First-principles data

Crystal; Space group; Case; lab value; Method; Remark; Result
Li2O; Fm-3m; -; highest zone-centre phonon = 520 cm⁻¹ (antifluorite, powder, Raman spectroscopy); PBEsol+D3(BJ); without LO-TO splitting; highest zone-center phonon frequency 579 cm⁻¹
ZnCdMgTe₂Se; C2; -; -; OFR2; -; formation energy -0.7 eV per atom
TaLaBa₂O₆; R3̄; -; -; r²SCAN; -; "lowest optical phonon at the zone centre (negative if imaginary) 32.25 cm⁻¹; mean electronic relative permittivity 4.312; long-wavelength refractive index (mean over directions) 2.076; birefringence (extraordinary less ordinary index) -0.026"
PbGa₂Ni₂; P3̄m1; -; -; DFT-LDA; without LO-TO splitting; highest zone-center phonon frequency 271 cm⁻¹
Al₂In₂NAs₃; Amm2; -; -; PET-OMAD-S (machine-learned potential); -; formation energy -0.3 eV per atom
Zr3CuPd2Al3; P-62m; -; -; HSE; -; computed band gap 0.0 eV
BaLa; P-3m1; -; -; PET-OMat-S (machine-learned potential); -; bulk modulus 15 GPa
NbIrCo2; P4/mmm; +1.6% biaxial strain in the (110) plane, other dimensions held; -; HSE; without LO-TO splitting; highest zone-center phonon frequency 252 cm⁻¹
HgMn₂SeTe₂; Cm; -; -; HSE; not the ground state; "density 5.694 g/cm³; mean distance to the nearest neighbour 2.665 Å; lattice constant a 14.77 Å; lattice constant b 4.484 Å; lattice constant c 6.273 Å; β of the conventional cell 115.2 °"
RuTi₂; I4/mmm; -; -; r²SCAN; -; "resistivity times mean free path, ρλ (in the basal plane) 7.244 10⁻¹⁶ Ω m²; resistivity times mean free path, ρλ (along c) 20.44 10⁻¹⁶ Ω m²"
Sn₂Zn₃CdO₈; R3̄m; -; -; r²SCAN; doubtful: two programs disagree under PBEsol; "mean lattice thermal conductivity at 300 K 6.065 W/(m K); lattice thermal conductivity across the c axis at 300 K 6.175 W/(m K); lattice thermal conductivity along the c axis at 300 K 5.847 W/(m K); mean lattice thermal conductivity at 300 K with a single isotope of each element 6.125 W/(m K)"
Al₂Zn₄Ba₂SiGe; Amm2; -; -; HSE; -; "density of states within about 0.4 eV of the Fermi level 0.255 states/eV per atom; highest zone-centre vibration of the computed cell 333.3 cm⁻¹; energy of mixing from BaZn2AlGe and BaZn2AlSi in the I4mm structure -0.387 meV/atom"